Within DFT (PBEsol), GaBNAs in Pmm2 is found to have a lattice parameter a of 2.585 Å, a b of 3.485 Å, a cell parameter along the c axis of 5.946 Å, a density ρ of 5.253 g/cc and an average nearest-neighbor distance of 1.822 Å.
ScCr₂Ge₂ in #13 was studied in DFT (PBE), where its lattice parameter a equals 5.267 Å, its b equals 7.853 Å, its cell parameter along the c axis equals 7.619 Å and its conventional unit-cell parameter β equals 90.30 deg.
cubic perovskite BaRuO3 in Pm-3m (at 2 GPa) was studied in DFT (PBEsol), where its lattice parameter a equals 3.957 Å, its density ρ equals 7.676 g/cc, its average nearest-neighbor distance equals 2.142 Å, its shortest Ru–X distance (X in the first shell) equals 1.979 Å, its longest Ru bond length in the first coordination shell equals 1.979 Å and its relative change in volume ΔV/V_0 equals -1.058 %. Experiment gives BaRuO3 (Pm-3m) at ambient pressure a = 4.006 Å (powder X-ray diffraction).
Within DFT (PBEsol), Nb₂CN in #156 is found to have a lattice parameter a of 3.266 Å, a cell parameter along the c axis of 5.777 Å, a density ρ of 6.590 g/cc, an average nearest-neighbor distance of 2.018 Å, a shortest Nb–X distance (X in the first shell) of 2.016 Å and a longest Nb bond length in the first coordination shell of 2.078 Å.
Ga₅InN₆ in #156 was studied in r2SCAN meta-GGA, where its lattice parameter a equals 3.238 Å, its cell parameter along the c axis equals 15.91 Å, its density ρ equals 6.293 g/cc, its average nearest-neighbor distance equals 1.957 Å, its shortest N–X distance (X in the first shell) equals 1.923 Å and its longest N bond length in the first coordination shell equals 2.177 Å.
Within r2SCAN meta-GGA, LaYLu₂O₆ in #123 (at a pressure of 1.5 GPa) is found to have a lattice parameter a of 4.190 Å, a cell parameter along the c axis of 8.378 Å, a density ρ of 7.605 g/cc, an average nearest-neighbor distance of 2.261 Å and an average nearest-neighbor distance at the 6-coordinate Lu site of 2.095 Å.
Mn₂Sb₂Te₅ in #164 (+0.75% uniaxial deformation along [112̄0]) was studied in PBE+D3(BJ), where its lattice parameter a equals 4.143 Å, its cell parameter along the c axis equals 16.64 Å, its density ρ equals 6.624 g/cc, its average nearest-neighbor distance equals 2.900 Å, its shortest Te–X distance (X in the first shell) equals 2.841 Å and its longest Te bond length in the first coordination shell equals 3.169 Å.
Within DFT (PBE), TaVN₂ in #174 is found to have a lattice parameter a of 5.085 Å, a cell parameter along the c axis of 5.642 Å, a density ρ of 10.25 g/cc, an average nearest-neighbor distance of 2.018 Å, a shortest V–X distance (X in the first shell) of 1.931 Å and a longest V bond length in the first coordination shell of 2.091 Å.
Within DFT (PBEsol), TiSi₂O₆ in #5 (+0.5% (100) biaxial strain) is found to have a lattice parameter a of 9.389 Å, a b of 4.990 Å, a cell parameter along the c axis of 5.717 Å, a density ρ of 2.481 g/cc, an average nearest-neighbor distance of 1.647 Å and a shortest Ti–X distance (X in the first shell) of 1.802 Å.
Zn₂SnO₄ in #55 (-0.5% (001) biaxial strain) was studied in r2SCAN meta-GGA, where its lattice parameter a equals 5.172 Å, its b equals 9.544 Å, its cell parameter along the c axis equals 3.273 Å, its density ρ equals 6.445 g/cc, its average nearest-neighbor distance equals 1.953 Å and its shortest O–X distance (X in the first shell) equals 1.931 Å. Measurements on unstrained Zn2SnO4 (spinel, Fd-3m) find a density of 6.393 g/cm³ (X-ray density).
CoNi₃Cu₂Sn₂ in #6 was studied in DFT (PBEsol), where its lattice parameter a equals 4.607 Å, its b equals 4.222 Å, its cell parameter along the c axis equals 5.248 Å, its density ρ equals 9.752 g/cc, its average nearest-neighbor distance equals 2.551 Å and its conventional unit-cell parameter β equals 90.39 deg.
ordered Ba₀.₇₅Sr₀.₂₅O in #221 was studied in DFT (PBE), where its lattice parameter a equals 5.505 Å, its density ρ equals 5.610 g/cc, its average nearest-neighbor distance equals 2.752 Å, its shortest O–X distance (X in the first shell) equals 2.752 Å and its longest O bond length in the first coordination shell equals 2.752 Å.
Within DFT (PBEsol), Co₁₀Pd₅Ni in #6 (-1% uniaxial deformation along [001]) is found to have a lattice parameter a of 4.453 Å, a b of 5.209 Å, a cell parameter along the c axis of 8.162 Å, a density ρ of 10.35 g/cc, an average nearest-neighbor distance of 2.451 Å and a shortest Pd–X distance (X in the first shell) of 2.529 Å.
rock-salt BaSe (at a pressure of 0.5 GPa) was studied in DFT (PBEsol), where its lattice parameter a equals 6.524 Å, its density ρ equals 5.175 g/cc, its average nearest-neighbor distance equals 3.262 Å, its shortest Se–X distance (X in the first shell) equals 3.262 Å, its longest Se bond length in the first coordination shell equals 3.262 Å and its relative change in volume ΔV/V_0 equals -1.189 %. In experiments on BaSe (NaCl (B1) type, Fm-3m) at ambient pressure, a = 6.589 Å. In experiments on BaSe (cubic, Fm-3m) at ambient pressure, the density is 5.02 g/cm³ (298 K).
Within DFT (PBE), a nanosheet of ordered Hf₀.₅Zr₀.₅Si₀.₅Ge₀.₅Te₄ is found to have a lattice parameter a of 4.006 Å, a b of 11.03 Å, an average nearest-neighbor distance of 2.731 Å, a thickness between the outermost atoms of 7.416 Å, a shortest Te–X distance (X in the first shell) of 2.642 Å and a longest Te bond length in the first coordination shell of 3.002 Å.
TaTi5C4Si2 in P-3m1 was studied in DFT-LDA, where its lattice parameter a equals 3.041 Å, its cell parameter along the c axis equals 17.55 Å, its density ρ equals 6.195 g/cc and its average nearest-neighbor distance equals 2.187 Å.
WC in P63mc (+2% biaxial strain in the (0001) plane) was studied in r2SCAN meta-GGA, where its lattice parameter a equals 3.223 Å, its cell parameter along the c axis equals 11.47 Å, its density ρ equals 12.61 g/cc, its average nearest-neighbor distance equals 2.006 Å, its shortest C–X distance (X in the first shell) equals 1.992 Å and its longest C bond length in the first coordination shell equals 2.063 Å. As measured, unstrained WC (P-6m2) has a density of 15.8 g/cm³ (297 K, approximate).
Ca₃LaVO₆ in #15 was studied in PBE+U, where its lattice parameter a equals 9.425 Å, its b equals 9.625 Å, its cell parameter along the c axis equals 6.637 Å and its conventional unit-cell parameter β equals 90.50 deg.
Within DFT (PBEsol), Al₃NP₂ in #21 (-2% uniaxial deformation along [100]) is found to have a lattice parameter a of 4.991 Å, a b of 15.27 Å, a cell parameter along the c axis of 5.143 Å, a density ρ of 2.658 g/cc, an average nearest-neighbor distance of 2.090 Å and a shortest P–X distance (X in the first shell) of 2.298 Å.
CaV₂O₅ in #59 was studied in PBE+U, where its lattice parameter a equals 3.607 Å, its b equals 11.57 Å and its cell parameter along the c axis equals 5.068 Å. In the lab, it shows a = 3.6 Å (X-ray diffraction, on the paper's own axes).
ordered Sc₀.₅In₀.₅N in #8 was studied in DFT (PBEsol), where its lattice parameter a equals 10.20 Å, its b equals 4.575 Å, its cell parameter along the c axis equals 9.122 Å, its density ρ equals 6.540 g/cc, its average nearest-neighbor distance equals 2.243 Å and its conventional unit-cell parameter β equals 116.3 deg.
SrAuAs in #194 was studied in DFT (PBE), where its lattice parameter a equals 4.525 Å, its cell parameter along the c axis equals 8.606 Å, its density ρ equals 7.825 g/cc, its average nearest-neighbor distance equals 2.870 Å, its shortest Sr–X distance (X in the first shell) equals 3.384 Å and its longest Sr bond length in the first coordination shell equals 3.384 Å.
Within DFT (PBE), Nb₄CN₃ in #65 is found to have a lattice parameter a of 6.283 Å, a b of 8.886 Å, a cell parameter along the c axis of 3.147 Å, a density ρ of 8.046 g/cc and an average nearest-neighbor distance of 2.191 Å.
ZrNbCN in #123 (-1.5% uniaxial deformation along [001]) was studied in DFT (PBEsol), where its lattice parameter a equals 3.212 Å, its cell parameter along the c axis equals 4.410 Å, its density ρ equals 7.671 g/cc, its average nearest-neighbor distance equals 2.205 Å, its shortest Nb–X distance (X in the first shell) equals 2.205 Å and its longest Nb bond length in the first coordination shell equals 2.271 Å.
Within r2SCAN meta-GGA, TaVCN in Pmm2 is found to have a lattice parameter a of 2.767 Å, a b of 2.909 Å, a cell parameter along the c axis of 9.963 Å, a density ρ of 10.68 g/cc, an average nearest-neighbor distance of 2.148 Å and a shortest Ta–X distance (X in the first shell) of 2.184 Å.
Nb2CAs MAX phase in P63/mmc (+1.5% biaxial strain in the (0001) plane) was studied in r2SCAN meta-GGA, where its lattice parameter a equals 3.394 Å, its cell parameter along the c axis equals 11.73 Å, its density ρ equals 7.738 g/cc, its average nearest-neighbor distance equals 2.357 Å, its shortest As–X distance (X in the first shell) equals 2.682 Å and its longest As bond length in the first coordination shell equals 2.682 Å. Measurements on unstrained Nb2CAs (P63/mmc) find a = 3.324 Å (powder, X-ray diffraction) and a density of 8.05 g/cm³.
Within DFT (PBE), SnSi₅C₆ in #156 (-2.4% (0001) biaxial strain) is found to have a lattice parameter a of 3.100 Å, a cell parameter along the c axis of 15.76 Å, a density ρ of 4.191 g/cc, an average nearest-neighbor distance of 1.898 Å, a shortest C–X distance (X in the first shell) of 1.841 Å and a longest C bond length in the first coordination shell of 2.041 Å.
Within PBE+D3(BJ), Bi3Te2Se in P3m1 (-2.4% biaxial strain in the (0001) plane) is found to have a lattice parameter a of 4.259 Å, a cell parameter along the c axis of 23.95 Å, a density ρ of 8.483 g/cc, an average nearest-neighbor distance of 3.018 Å, a shortest Te–X distance (X in the first shell) of 3.039 Å and a longest Te bond length in the first coordination shell of 3.473 Å.
ordered W₀.₅Mo₀.₅S₂ in #187 (-2% uniaxial deformation along [11̄00]) was studied in PBE+D3(BJ), where its lattice parameter a equals 3.107 Å, its cell parameter along the c axis equals 12.13 Å, its density ρ equals 6.598 g/cc, its average nearest-neighbor distance equals 2.388 Å, its shortest W–X distance (X in the first shell) equals 2.392 Å and its longest W bond length in the first coordination shell equals 2.407 Å.
InGaAlAs₃ in #156 was studied in DFT (PBE), where its lattice parameter a equals 4.162 Å, its cell parameter along the c axis equals 10.22 Å, its density ρ equals 4.724 g/cc, its average nearest-neighbor distance equals 2.512 Å, its shortest Al–X distance (X in the first shell) equals 2.468 Å and its longest Al bond length in the first coordination shell equals 2.524 Å.
fluorite ZrO₂ was studied in DFT (PBEsol), where its lattice parameter a equals 5.067 Å, its density ρ equals 6.291 g/cc, its average nearest-neighbor distance equals 2.194 Å, its shortest Zr–X distance (X in the first shell) equals 2.194 Å and its longest Zr bond length in the first coordination shell equals 2.194 Å. Experimentally, it has a = 5.11 Å (cubic) and a density of 5.89 g/cm³ (cubic, single crystal).
Within DFT (PBE), YSn₂TaO₆ in #123 (at a pressure of 12 GPa) is found to have a lattice parameter a of 4.100 Å, a cell parameter along the c axis of 8.197 Å, a density ρ of 7.269 g/cc, an average nearest-neighbor distance of 2.150 Å and an average nearest-neighbor distance at the 12-coordinate Sn site of 2.909 Å.